Simulation summary

antifluorite Be2C
functional: optB88-vdW
G_iso: 232 GPa
E_iso: 505 GPa
polycrystalline Poisson's ratio ν: 0.0872
elastic modulus C11: 580 GPa
elastic modulus C12: 15.8 GPa
elastic modulus C13: 15.8 GPa
experimental value: Young's modulus 314.4 GPa (CaF2 type), Poisson's ratio 0.1

NbBr5 (P-1), structure relaxed with r2SCAN+rVV10
functional: PBE0
calculated smallest valence-to-conduction band separation at the same k-point: 3.22 eV

wurtzite ZnO
functional: optB86b-vdW
longitudinal sound speed: 5.83 km s⁻¹
shear wave velocity: 2.66 km s⁻¹
T_D: 388 K
experimental value: longitudinal speed of sound 6.4 km/s (hexagonal, point group 6mm, single crystal, extensional mode), transverse speed of sound 2945 m/s (wurtzite), Debye temperature 416 K (wurtzite, extrapolated to 0 K)

pyrite-type OsTe2, r2SCAN-optimized structure
functional: HSE06
calculated smallest valence-to-conduction band separation at the same k-point: 0.55 eV

FeB-type LaSi
functional: BEEF-vdW
a: 8.478 Å
b: 4.002 Å
c-axis lattice parameter: 6.045 Å
experimental value: a = 8.392, b = 3.999, c = 6.062 Å (X-ray diffraction, on the paper's own axes)

wurtzite GaN (P63mc)
functional: PBE0
a: 3.184 Å
c-axis lattice parameter: 5.176 Å
experimental value: a = 3.18, c = 5.16 Å

LiNO3 (R-3c)
functional: PBE+D3
E_form: -1.03 eV per atom
experimental value: formation enthalpy -482.2 kJ/mol, or -0.9995 eV/atom (298 K)

β-pyrochlore CsOs2O6
functional: revTPSS
E_form: -1.14 eV per atom

Mg3Al2Si3O12 (Ia-3d)
functional: r²SCANh
remark: without LO-TO splitting
top zone-centre optical mode: 1083 cm-1

PbVO3Cl (Pnma)
functional: r²SCAN
atomic volume: 16.1 Å^3/atom

paraelectric CsH2PO4
functional: r²SCAN
longitudinal sound speed: 3.45 km s⁻¹
shear wave velocity: 1.83 km s⁻¹
T_D: 239 K

TmPO4 (I41/amd)
functional: PBE
maximum phonon frequency at Γ with the non-analytical term correction: 1144 cm-1

Tl2BiP2S7 (C2/c)
functional: BLYP
remark: it relaxed far from the starting structure
calculated band gap E_g: 2.11 eV

Pb5Ge3O11 (P3)
functional: vdW-DF-cx
elastic modulus C33: 92.9 GPa
elastic modulus C44: 20.0 GPa
elastic modulus C66: 20.7 GPa
experimental value: C33 93 GPa (298 K, ultrasonic pulse superposition), C44 22.3 GPa (298 K, ultrasonic), C66 21.1 GPa (298 K, ultrasonic)

BaB6 (Pm-3m)
functional: PBEsol
elastic modulus C33: 400 GPa
elastic modulus C44: 108 GPa
elastic modulus C66: 108 GPa

CuAs2O4 (P42/mbc)
functional: r²SCAN0
atomic volume: 14.6 Å^3/atom
experimental value: volume 14.65 Å³/atom (diffraction)